Simulation summary

compound & space group & case & theory & remark & result & lab value \\
\hline
BaSrAu$_{4}$ & C2/m, #12 & - & DFT-HSE06 & - & mean atomic volume 27.4 Å³/atom & - \\
Nb$_{3}$Zn$_{2}$ & I4/mmm, #139 & - & MACE-MPA-0 (machine-learned potential) & - & bulk elastic modulus 128 GPa & - \\
Al$_{5}$PAs$_{3}$Sb & R3m, #160 & - & PET-OMat-S+D3(BJ) (machine-learned potential) & - & bulk elastic modulus 70 GPa & - \\
LiMoOsAl & F-43m & +2.4% biaxial strain in the (001) plane & DFT-HSE06 & without LO-TO splitting & maximum zone-center phonon frequency (no LO-TO splitting) 478 cm^-1 & - \\
GeBi$_{2}$Te$_{4}$ & R$\bar{3}$m, #166 & uniaxial ε_[1$\bar{1}$00] = -3.6%, ε$_{⊥}$ = 0 & GFN1-xTB (tight binding) & - & energy difference ΔE with respect to the unstrained lattice 13.89 meV per atom; longitudinal stress in uniaxial tension (+) or compression (−) -4.663 GPa & - \\
MoPt3 & Pmmn & - & r2SCAN+SOC & - & N(E) within ~0.2 eV of E$_{F}$ 0.684 states/eV per atom & - \\
MgCuO2 & P4/mmm & - & DFT-r2SCAN & - & volumetric mass density 4.990 g cm⁻³; mean nearest-neighbour distance 1.990 Å; lattice parameter along the a axis 3.739 Å; c lattice constant 2.853 Å; average distance from the Mg site to its 8 nearest neighbors 2.352 Å & - \\
ZrTiSe4 & P2/m & - & vdW-DF3-opt2 & - & N(E) within ~0.2 eV of E$_{F}$ 0.223 states/eV per atom & - \\
FrAgCu2Se2 & C2/m & -1% biaxial strain in the (010) plane & DFT-HSE06 & - & calculated band gap E$_{g}$ 2.71 eV & - \\
Ni$_{2}$CuIn & I4/mmm, #139 & - & DFT-PBEsol & - & N(E) within ~0.2 eV of E$_{F}$ 0.369 states/eV per atom; ⟨v$_{F}$⟩ 6.625 10⁵ m/s; G$_{Hill}$ 60.48 GPa; VRH Young's modulus 161.8 GPa; C$_{11}$ 223.8 GPa; C$_{12}$ 123.6 GPa & - \\
LiZrPdIn & F$\bar{4}$3m, #216 & - & DFT-PBEsol & - & ΔE$_{f}$ -0.62 eV atom⁻¹ & - \\
HfZrV10 & C2/m & -1.6% biaxial strain in the (001) plane & TM & - & N(E) within ~0.4 eV of E$_{F}$ 1.629 states/eV per atom & - \\
dolomite-type BaB$_{2}$SnO$_{6}$ & - & (0001)-plane biaxial strain: -1% & r2SCAN+SOC & - & energy difference ΔE with respect to the unstrained lattice 1.548 meV per atom; average in-plane stress (tensile positive) -1.904 GPa & - \\
ScRh2Ag & P4/mmm & - & DFT-PBEsol & - & N(E) within ~0.2 eV of E$_{F}$ 1.211 states/eV per atom; ⟨v$_{F}$⟩ 2.988 10⁵ m/s; G$_{Hill}$ 69.66 GPa; VRH Young's modulus 184.3 GPa; C$_{11}$ 236.6 GPa; C$_{12}$ 134.1 GPa & - \\
YLaIrZn & F$\bar{4}$3m, #216 & - & DFT-PBEsol & - & Debye temperature from elastic constants 206.4 K & - \\
2H-tungsten ditelluride & - & (0001)-plane biaxial strain: +1.6% & DFT (LDA) & without LO-TO splitting & maximum zone-center phonon frequency (no LO-TO splitting) 243 cm^-1 & - \\
SrIrRhO$_{6}$ & P312, #149 & - & DFT-PBEsol & - & v$_{t}$ (polycrystal) 2.388 km s⁻¹; Debye temperature from elastic constants 333.9 K & - \\
Pb$_{2}$Mn$_{2}$S$_{3}$Te & Pm, #6 & - & r2SCAN+rVV10 & not the ground state; doubtful & electron band mass 0.93 m0 & - \\
LaAlSi & I41md & - & DFT (LDA) & - & ΔE$_{f}$ -0.70 eV atom⁻¹ & - \\
ZrVSe3Te & P3m1 & - & r2SCAN+rVV10 & - & net spin moment 0.20 Bohr magnetons per atom & - \\
wurtzite BeO & P63mc & +0.75% biaxial strain in the (11-20) plane & PET-MAD-S 1.6+D3(BJ) (machine-learned potential) & - & mean atomic volume 6.8 Å³/atom & unstrained BeO (P63mc): volume = 6.90 Å³/atom (diffraction) \\
CdZn$_{6}$S$_{7}$ & R3m, #160 & - & DFT-PBEsol & - & C$_{13}$ 46.67 GPa; C$_{33}$ 139.3 GPa; C$_{44}$ 26.35 GPa; Poisson's ratio (Voigt–Reuss–Hill average) 0.319; longitudinal sound speed in the polycrystalline material 5.183 km s⁻¹; v$_{t}$ (polycrystal) 2.670 km s⁻¹ & - \\
xenon dibromide & I4/mmm, #139 & - & r2SCAN+D3(BJ) & - & lowest ω$_{opt}$(Γ) (< 0 if imaginary) 49.11 cm^-1 & - \\
AgLaYAl & F$\bar{4}$3m, #216 & - & DFT-r2SCAN & - & volumetric mass density 5.726 g cm⁻³; mean nearest-neighbour distance 3.245 Å; lattice parameter along the a axis 7.493 Å; average distance from the Ag site to its 8 nearest neighbors 3.245 Å & - \\